Computed values

At the DFT-PBEsol level, tetragonal Sc-W-Mn compound Sc₄WMn₅ in P4/mmm (↑↓↑↓ spin stacking of (100) planes) shows a density of 7.067 g/cm³ and a mean nearest-neighbour (NN) spacing of 2.675 Å.

According to DFT-HSE06, monoclinic Fe-Pt-Pd compound Fe₆PtPd in Cm (remark: doubtful: it includes the strain energy of another functional's geometry) has a relative energy E_rel (reference: P4/mmm ordering) of 2.988 meV/atom.

According to rev-vdW-DF2, montroydite (HgO) in Pnma (+0.75% uniaxial strain along [100]) has a V/N of 16.7 Å^3/atom. Measurements on unstrained HgO (Pnma) find a volume of 16.07 Å³/atom (diffraction).

At the DFT-r2SCAN level, ZrTiTa12W2 in Fm-3 (+3% uniaxial strain along [110], other dimensions held) shows a mean nearest-neighbour (NN) spacing of 2.716 Å, a smallest first-neighbour distance of tungsten of 2.938 Å and a longest W bond length in the first coordination shell of 3.029 Å.

According to PET-MAD-S 1.6 (machine-learned potential), BaSrHg2Sb2 in P-3m1 has an elastic tensor component C11 of 52.07 GPa, an elastic tensor component C12 of 59.93 GPa, an elastic tensor component C13 of 15.06 GPa, an elastic tensor component C33 of 44.61 GPa and an elastic tensor component C44 of 18.43 GPa.

According to RPA@r²SCAN, tetragonal Pt-Cu-Ga compound Pt₂CuGa in P4/mmm has an E_f of -0.53 eV atom⁻¹.

According to DFT-r2SCAN, cubic sodium actinium ruthenium selenide (NaAc₂RuSe₆) in Fm3̄m (remark: not the ground state; doubtful) has a density of states within about 0.2 eV of the Fermi energy of 0.584 states/eV per atom and an electron spin polarization in an energy window around E_F of -52.78 %.

At the TASK level, Li2ZrBr6 in P-31m (remark: doubtful) shows a conduction-band effective mass of 3.73 m_0.